compound; symmetry; case; expt.; theory; remark; result
Al2Si2S3O3; P1, #1; -; -; AM05; -; hole effective mass mh* harmonically averaged over directions 1.169 mₑ
ZrTe2 (zirconium ditelluride); R-3m, #166; pressurized to 1.5 GPa; -; rVV10; -; softest optical mode frequency at q = 0 (negative if unstable) 96.01 cm^-1
SrZnOTe; P6_3mc, #186; (10-10) biaxial strain, ε = +0.75%; -; DFT-PBEsol; -; volume 23.0 A^3/atom
Ni2RhAl; P4/mmm, #123; -; -; r²SCAN+rVV10; -; volume 11.9 A^3/atom
monoclinic wolframite-type copper tungstate; -; (010) biaxial strain, ε = +2%; unstrained CuWO4 (triclinic cuproscheelite, P-1): ordered moment = 0.67 μB (for Cu); vdW-DF-cx; "not the ground state; doubtful: the run may have ended in a false, metastable or unconverged electronic or spin state"; "electronic density of states near the Fermi level (within about 0.4 eV) 0.416 states/eV per atom; largest on-site spin moment 0.000 μB"
Au2AgZn; P4/mmm, #123; pressurized to 16 GPa; -; DFT-PBEsol; -; softest optical mode frequency at q = 0 (negative if unstable) 80.25 cm^-1
Sc2Al3Ge; R-3m, #166; -; -; HISS; -; "electronic density of states near the Fermi level (within about 0.2 eV) 0.237 states/eV per atom; isotropic shear modulus μ (Hill approximation) 77.47 GPa; isotropic Young's modulus in the Voigt–Reuss–Hill (VRH) scheme 184.3 GPa; C11 198.3 GPa; C12 50.59 GPa; C13 49.68 GPa"
InGaSTe2; Cc; -1% biaxial strain in the (001) plane; -; DFT-PBEsol; -; volume 29.9 A^3/atom
Hf2WPd; P4/mmm, #123; uniaxial [110] strain of +4.5%, laterally clamped; -; DFT-PBEsol; -; softest optical mode frequency at q = 0 (negative if unstable) 80.39 cm^-1
TiNbTa4C6; C2/m, #12; -; -; hybrid DFT (HSE06); -; bulk modulus 336 GPa
La2AuAg3; Pmm2, #25; pressurized to 4 GPa; -; DFT-PBEsol; -; softest optical mode frequency at q = 0 (negative if unstable) 57.46 cm^-1
YCd2AsO6; R3, #146; -; -; SevenNet-0 (machine-learned potential); -; volume 12.6 A^3/atom